DFT results

MgZn₂O₃ (P31m) by r2SCAN → volume per atom 11.8 A^3/atom
Ga₄NPAs₂ (P4̄2m) by HSE06 → volume per atom 18.9 A^3/atom
rock-salt HgS by r²SCAN+rVV10 → volume per atom 20.6 A^3/atom [observed: HgS (F-43m): volume = 25.05 Å³/atom (diffraction)]
ordered CdS₀.₅Te₀.₅ (Pmn2₁), under 1.5 GPa by r2SCAN → volume per atom 29.0 A^3/atom
ordered MgS₀.₈Te₀.₂ (I4̄m2), -2% (001) biaxial strain by PBEsol → volume per atom 24.2 A^3/atom
ScBiS (P4/nmm) by LDA → volume per atom 22.6 A^3/atom
beta-Al₂TiO₅ (Cmcm), +0.75% (100) biaxial strain by PBEsol → volume per atom 10.3 A^3/atom
GeO₂ (Pna2₁), under uniaxial strain of -1% in the [100] direction by PBEsol → volume per atom 15.5 A^3/atom [observed: unstrained GeO2 (P42/mnm): volume = 9.21 Å³/atom (diffraction)]